{"compound": "orthorhombic IrAl3", "space_group": "Pnma", "method": "PET-OMAD-S (machine-learned potential)", "volume per atom [A^3/atom]": 15.9}
{"compound": "orthorhombic LaY3Sb3Bi", "space_group": "Immm", "method": "r2SCAN", "mass density [g/cm^3]": 6.408, "average distance from each atom to its closest neighbor [angstrom]": 3.126, "cell parameter a [angstrom]": 6.335, "unit-cell parameter b [angstrom]": 6.342, "unit-cell parameter c [angstrom]": 12.64, "average distance from La to its 6 nearest neighbors [angstrom]": 3.187}
{"compound": "tetragonal CoPtNi2", "space_group": "I4/mmm", "system": "Cu substituting for Co, 1/8 substitution", "method": "r2SCAN", "D(E) averaged from about 0.4 eV below to about 0.4 eV above E_F [states/eV per atom]": 0.984, "electron spin polarization in an energy window around E_F [%]": -71.20, "total magnetic moment per cell [Bohr magnetons]": 30.12, "maximum spin magnetic moment on a single atom [Bohr magnetons]": 2.100}
{"compound": "hexagonal Y3CuGa2Al3", "space_group": "P-62m", "system": "(10-10) face, 12.0 Å thick", "method": "HSE06", "D(E) averaged from about 0.2 eV below to about 0.2 eV above E_F [states/eV per atom]": 0.327}
{"compound": "orthorhombic MoSSe", "space_group": "Pnnm", "expt.": "MoSSe (P3m1): optical gap 1.68 eV (film, 1 layer, photoluminescence)", "method": "rev-vdW-DF2", "calculated bandgap [eV]": 0.80}
{"compound": "orthorhombic V3SiC", "space_group": "Cmcm", "system": "N substituting for C, 1/6 substitution", "method": "PBEsol", "energy of substitution [eV]": -1.48}
{"compound": "tetragonal ZrTiPd", "space_group": "P4/mmm", "system": "(101) face, 12.2 Å thick", "method": "PET-OMAD-S (machine-learned potential)", "γ_surf [J m⁻²]": 2.04}
{"compound": "tetragonal HfPt5Al", "space_group": "P4/mmm", "method": "r²SCAN+SOC", "D(E) averaged from about 0.4 eV below to about 0.4 eV above E_F [states/eV per atom]": 0.349}
{"compound": "trigonal HfMoN2", "space_group": "P312", "system": "vanadium substituting for Mo (site 3 of 3), 1/9 substitution", "method": "PBEsol", "energy of substitution [eV]": -0.70}
{"compound": "HfTiNi2Si2", "space_group": "R3m", "method": "r2SCAN", "volume per atom [A^3/atom]": 15.0}
{"compound": "cubic ZrRhNiIn", "space_group": "F-43m", "system": "Ag substituting for In, 1/8 substitution", "method": "PBEsol", "D(E) averaged from about 0.4 eV below to about 0.4 eV above E_F [states/eV per atom]": 0.762}
{"compound": "trigonal molybdenum mononitride", "space_group": "P3m1", "system": "B substituting for N, 1/18 substitution", "method": "r²SCAN+D3(BJ)", "D(E) averaged from about 0.4 eV below to about 0.4 eV above E_F [states/eV per atom]": 0.500}
{"compound": "monoclinic ScClI2", "space_group": "C2/m", "system": "freestanding sheet, 2 ML", "method": "r²SCAN+D3(BJ)", "E_vac − E_CBM [eV]": 4.10}
{"compound": "trigonal Ta3W4Mo2", "space_group": "P-3m1", "system": "(10-10) face, 7.8 Å thick", "method": "r²SCAN+SOC", "D(E) averaged from about 0.2 eV below to about 0.2 eV above E_F [states/eV per atom]": 0.837}
{"compound": "trigonal In2AlAs3", "space_group": "P-3m1", "method": "PBEsol", "remark": "without LO-TO splitting", "highest Γ-point phonon frequency [cm-1]": 228}
{"compound": "Fe4CoGa2", "space_group": "R-3m", "method": "r2SCAN", "remark": "doubtful", "elastic stiffness c44 [GPa]": 50.28, "VRH Poisson's ratio": 0.309, "speed of sound (longitudinal, polycrystalline) [km/s]": 5.331, "v_t (polycrystal) [km/s]": 2.802, "elastic Debye temperature θ_D [K]": 406.1}
{"compound": "La2Sc3", "space_group": "R-3m", "system": "(11-20) surface, 5.1 Å film", "method": "PBEsol", "work function [eV]": 2.96}
{"compound": "orthorhombic Au6Ag5Ge", "space_group": "Immm", "method": "PBEsol", "E_form [eV/atom]": -0.03}
{"compound": "Pb5STe4", "space_group": "Immm", "method": "HSE06", "mass density [g/cm^3]": 7.962, "average distance from each atom to its closest neighbor [angstrom]": 3.159, "cell parameter a [angstrom]": 4.515, "unit-cell parameter b [angstrom]": 6.432, "unit-cell parameter c [angstrom]": 22.67, "average distance from Te to its 6 nearest neighbors [angstrom]": 3.239}
{"compound": "low cristobalite (silicon(IV) oxide)", "system": "C substituting for O, with 6.25% carbon", "method": "rMS-RPBEl", "total magnetic moment per cell [Bohr magnetons]": 2, "maximum spin magnetic moment on a single atom [Bohr magnetons]": 0.846}
{"compound": "tetragonal BaGeP2", "space_group": "I-42d", "method": "PET-OMAD-S (machine-learned potential)", "E_form [eV/atom]": -0.57}
{"compound": "orthorhombic TiPt5", "space_group": "Cmmm", "method": "PET-MAD-S 1.6 (machine-learned potential)", "E_form [eV/atom]": -0.68}
{"compound": "rhombohedral Pd3Te8", "space_group": "R-3", "system": "Pt substituting for Pd, 1/9 substitution", "method": "OFR2", "D(E) averaged from about 0.4 eV below to about 0.4 eV above E_F [states/eV per atom]": 0.534}
{"compound": "tetragonal Rh4Ni3Ge", "space_group": "I4/mmm", "method": "PBEsol", "remark": "doubtful", "magnetic moment [μ_B/atom]": 0.18}